Experiment gives unstrained NaAg2 (Fd-3m) a band gap of 0 eV (a metal, no gap). PBEsol gives NaAg<sub>2</sub> (space group Fd-3m, no. 227) (biaxially strained by +1.5% in the (001) plane, cell otherwise fixed) a calculated band gap of 0.00 eV.
PET-OMAD-S (machine-learned potential) gives SrMg2Sb2 (space group P-3m1) a modulus of rigidity (Hill average) of 25.41 GPa, a polycrystalline Young's modulus (Hill) of 62.44 GPa, a second-order elastic constant C<sub>11</sub> of 74.70 GPa, a second-order elastic constant C<sub>12</sub> of 25.29 GPa, a second-order elastic constant C<sub>13</sub> of 21.62 GPa and a second-order elastic constant C<sub>33</sub> of 61.13 GPa.
EAM (force field) gives TiW2 (space group P-3m1) a volume per atom of 16.6 Å^3/atom.
When AlAs (F-43m) is measured, the smallest direct gap is 3.14 eV (zincblende, 300 K, transmission). PBE+D3(BJ) gives zinc blende AlAs (space group F-43m, no. 216) a calculated E<sub>g</sub>^dir of 2.027 eV.
r²SCAN predicts that MoTiN<sub>2</sub> (space group P-6m2, no. 187) (remark: without LO-TO splitting) has a top zone-centre optical mode of 572 1/cm.
PBE0 predicts that LiZnP (space group F-43m) (-1% uniaxial strain along [001]) has a calculated E<sub>g</sub>^dir of 3.118 eV.
PBE gives rock salt HfC ([001]–[110] shear strain: +1.5%) (remark: without LO-TO splitting) a top zone-centre optical mode of 431 1/cm.
WC predicts that Heusler LuNi<sub>2</sub>Sn has a near-Fermi-level density of states (DOS, window half-width ≈ 0.2 eV) of 0.641 states/eV per atom and an average v<sub>F</sub> of 4.008 10⁵ m/s.
PBEsol gives L12 TaIr3 (space group Pm-3m) a bulk modulus B<sub>0</sub> of 359 GPa.
PBEsol gives K4ZnAs2 (space group R-3m) (-1% biaxial strain in the (0001) plane) a (0001) out-of-plane strain of 0.361 %.
PET-OMAD-S (machine-learned potential) gives ordered Ta<sub>0.75</sub>Nb<sub>0.25</sub> (space group Fm-3m, no. 225) a modulus of rigidity (Hill average) of 22.97 GPa, a polycrystalline Young's modulus (Hill) of 65.93 GPa, a maximum phonon frequency at Γ (simulation cell) of 183.1 1/cm, an alloy formation energy referenced to the Im-3m phases of niobium and tantalum of 3.872 meV atom⁻¹, a Hill-averaged Poisson ratio of 0.435 and a polycrystalline longitudinal elastic wave velocity v<sub>l</sub> of 3.650 km s⁻¹.
r²SCAN gives B2 YMg (space group Pm-3m, no. 221) a λ of 0.388 and an electron MFP at 300 K of 4.067 nm.